Calculated properties

In the lab, LuH2 (Fm-3m) shows a highest zone-centre phonon of 1200 cm⁻¹ (powder, Raman spectroscopy). fluorite-type lutetium dihydride was studied in DFT (PBE) (remark: without LO-TO splitting), where its maximum zone-center phonon frequency (no LO-TO splitting) equals 1181 cm⁻¹.
Experimentally, GaSb (F-43m) has a highest zone-centre phonon of 226 cm⁻¹ (by Raman scattering, on a bulk sample). Within WC, zinc blende gallium(III) antimonide [F-43m] (remark: without LO-TO splitting) is found to have a maximum zone-center phonon frequency (no LO-TO splitting) of 224 cm⁻¹.
Within DFT (PBEsol), tetragonal ZrO2 (zirconium oxide) [P42/nmc] is found to have a CBM effective mass of 0.76 m₀.
Within SevenNet-l3i5 (machine-learned potential), monoclinic Cr1 Fe1 Si2 [P21] (+3% uniaxial strain along [100]) is found to have a V/N of 11.7 Å³ per atom.
tetragonal O8 Si2 Sn1 Zr1 [I-4m2] was studied in SevenNet-l3i5 (machine-learned potential), where its V/N equals 11.2 Å³ per atom.
orthorhombic Mg1 Na2 Se2 [Ibam] (-1.2% uniaxial strain along [001]) was studied in DFT (PBEsol), where its maximum distance from Se to its first-shell neighbors equals 3.275 Å and its average transverse strain equals 0.251 %.
Within PET-OMat-S+D3(BJ) (machine-learned potential), In4BAs2Sb3 [Cm] (remark: without LO-TO splitting) is found to have a maximum zone-center phonon frequency (no LO-TO splitting) of 552 cm⁻¹.
Within EAM (force field), D022 tantalum trialuminide (+2% uniaxial strain along [001]) (remark: without LO-TO splitting) is found to have a maximum zone-center phonon frequency (no LO-TO splitting) of 283 cm⁻¹.
orthorhombic Si2N2O (disilicon dinitride oxide) [Cmc21] was studied in DFT (PBEsol) (remark: without LO-TO splitting), where its maximum zone-center phonon frequency (no LO-TO splitting) equals 1056 cm⁻¹.
trigonal LaYO3 (lanthanum yttriate) [P3m1] (+2.25% biaxial strain in the (10-10) plane, other dimensions held) was studied in DFT (PBE), where its calculated Eg^dir equals 4.287 eV.
Within Stillinger-Weber (force field), tetragonal Se2 Te3 Zn5 [I-4m2] (+1.5% uniaxial strain along [001]) is found to have a strain energy Es of 1.040 meV/atom and a uniaxial stress (+ tensile, − compressive) of 0.867 GPa.
Within MACE-MPA-0 (machine-learned potential), orthorhombic Pb1 Si1 Zr2 [Pmn21] (-3% uniaxial strain along [010]) is found to have a strain energy Es of 4.853 meV/atom and a uniaxial stress (+ tensile, − compressive) of -2.522 GPa.
monoclinic Cr1 Mo7 N8 [Cm] (-1.5% biaxial strain in the (001) plane) was studied in PET-OMat-S (machine-learned potential), where its strain energy Es equals 5.891 meV/atom and its mean in-plane stress σ∥ (positive = tensile) equals -7.651 GPa.
rhombohedral Cd2 S3 Se2 Zn3 [R3m] was studied in DFT (PBE), where its directional harmonic mean hole mass ⟨1/mh*⟩⁻¹ equals 0.336 m₀.
tetragonal Al1 O6 Ti1 Y2 [P4/mmm] was studied in DFT (r2SCAN), where its ρ equals 5.359 g/cc, its mean distance to the closest neighbouring atom equals 2.017 Å, its unit-cell edge length a equals 5.331 Å, its lattice parameter c equals 3.801 Å and its mean Y-site bond distance (CN = 12) equals 2.673 Å.
As measured, unstrained NiTiO3 (R-3) has a saturation moment per atom of 0.446 μB (in a saturating field, 1.5 K, pulsed-field magnetisation). LiNbO3-type nickel titanium oxide (+2% biaxial strain in the (0001) plane, other dimensions held) was studied in DFT (r2SCAN), where its total magnetic moment per atom equals 0.00 μ_B/atom.
Within DFT (PBEsol), BaSrTi2O6 [R3m] (+1% biaxial strain in the (0001) plane) is found to have a unit-cell edge length a of 5.629 Å, a lattice parameter c of 13.62 Å, a ρ of 5.553 g/cc, a mean distance to the closest neighbouring atom of 2.061 Å, a minimum first-shell coordination distance d_min of Sr of 2.695 Å and a maximum distance from Sr to its first-shell neighbors of 2.891 Å.
In the lab, unstrained SnS (orthorhombic, Pnma) shows a density of 5.08 g/cm³. TlI-type stannous sulfide (-0.5% biaxial strain in the (100) plane) was studied in DFT (PBEsol), where its unit-cell edge length a equals 4.049 Å, its cell parameter along the b axis equals 11.22 Å, its lattice parameter c equals 4.015 Å, its ρ equals 5.489 g/cc, its mean distance to the closest neighbouring atom equals 2.588 Å and its minimum first-shell coordination distance d_min of Sn equals 2.588 Å.
In the lab, ZrTiO4 (alloy, Pbcn) shows a band gap of 3.65 eV (diffuse reflectance at room temperature). tetragonal ZrTiO4 (zirconium titanate) [I-4m2] was studied in hybrid DFT (HSE06), where its calculated Eg^dir equals 3.998 eV.
Within DFT (PBEsol), monoclinic In2 Nb1 O8 Sb1 [Cm] (remark: without LO-TO splitting) is found to have a maximum zone-center phonon frequency (no LO-TO splitting) of 885 cm⁻¹.
Within PBE+U, monoclinic Co1 Li3 O8 P2 [P21/m] is found to have a formation energy of -2.48 eV/atom.
Within DFT (PBE), hexagonal Al2 Ga1 N3 [P63mc] is found to have a CBM effective mass of 0.25 m₀.
Within TASK, monoclinic Ge1 O2 Sn1 [Cm] is found to have a calculated energy gap of 2.59 eV.
Within DFT (r2SCAN), cubic Ac2 Ge1 Zn1 [Fm-3m] is found to have a formation energy of -0.46 eV/atom.